With GGA-PBE, we obtain for Ti$_{2}$GaC MAX phase a density of states within about 0.2 eV of the Fermi level of 0.343 states/eV per atom.
Calculations on BaSrNiWO$_{6}$ (F-43m, no. 216) (-0.8% uniaxial strain along [001]) with PBEsol+U yield a magnetic moment of 0.20 μB per atom.
With PBE+U, we obtain for Eu$_{3}$Pr$_{4}$Ir$_{3}$ (P6$_{3}$mc, no. 186) a volume of 30.6 Å³ per atom.
In the lab, unstrained MnRh (Pm-3m) shows a volume of 14.20 Å³/atom (diffraction). Calculations on MnRh (Pm-3m) (+2% biaxial strain in the (001) plane) with GGA-PBEsol yield a volume of 13.6 Å³ per atom.
Calculations on y-yttrium pyrosilicate with HSE yield a theoretical smallest direct gap of 7.185 eV.
Measurements on Al2O3 (corundum, R-3c) find a highest zone-centre phonon of 751 cm⁻¹ (ceramic, Raman backscattering). With GGA-PBEsol, we obtain for Al$_{2}$O$_{3}$ (aluminum oxide) (C2/c, no. 15) (remark: without LO-TO splitting) a highest zone-center phonon of 871 cm⁻¹.
With HSE, we obtain for a two-dimensional (2D) nanosheet of ordered Hf$_{0.5}$Ti$_{0.5}$SeTe a theoretical band gap of 0.00 eV.
With PBE+D3(BJ), we obtain for ordered In$_{0.5}$Ga$_{0.5}$Se$_{0.5}$Te$_{0.5}$ (P3m1, no. 156) a volume of 29.6 Å³ per atom.
With GGA-PBEsol, we obtain for BaTi$_{2}$SnO$_{6}$ (P4/mmm, no. 123) (remark: without LO-TO splitting) a highest zone-center phonon of 741 cm⁻¹.
Calculations on GeSi$_{3}$C$_{3}$Sn (P3m1, no. 156) (+1.5% biaxial strain in the (10-10) plane) with CHGNet 0.3.0 (machine-learned potential) yield an energy relative to the unstrained cell of 3.747 meV/atom and a mean in-plane stress, positive in tension of 2.702 GPa.
Calculations on ordered In$_{0.75}$Al$_{0.25}$Sb$_{0.5}$As$_{0.5}$ (R3m, no. 160) with PET-MAD-S 1.6 (machine-learned potential) yield an elastic constant C44 of 22.31 GPa, a Poisson's ratio (Hill average) of 0.291, a Vickers hardness (empirical estimate) of 3.713 GPa, a longitudinal speed of sound in a polycrystal of 3.974 km/s, a transverse speed of sound in a polycrystal of 2.158 km/s and an elastic Debye temperature of 230.5 K.
With GGA-PBEsol, we obtain for ZrVMo$_{2}$ (P2/m, no. 10) a density of states within about 0.2 eV of the Fermi level of 1.125 states/eV per atom, a mean Fermi velocity of 3.926 10⁵ m/s, a shear modulus (Hill average) of 50.96 GPa, a Young's modulus (Hill average) of 140.5 GPa, a Poisson's ratio (Hill average) of 0.378 and a longitudinal speed of sound in a polycrystal of 5.470 km/s.
Calculations on WIr$_{2}$Al (Fm-3m, no. 225) with MACE-MPA-0 (machine-learned potential) yield a formation energy of -0.16 eV per atom.
Calculations on brannerite-type CuV2O6 (C2/m) with GGA-PBEsol (remark: not the ground state) yield a volume of 10.7 Å³ per atom.
Calculations on Pb$_{2}$TiTaO$_{6}$ (P4/mmm, no. 123) (-0.8% uniaxial strain along [110]) with MACE-MPA-0 (machine-learned potential) yield an energy relative to the unstrained cell of 0.494 meV/atom and a uniaxial stress, positive in tension of -1.502 GPa.
With EAM (force field), we obtain for Fe$_{2}$CoNi (Pmm2, no. 25) (+1.2% shear strain between [001] and [010]) an energy relative to the unstrained cell of 0.020 meV/atom and a shear stress of 0.111 GPa.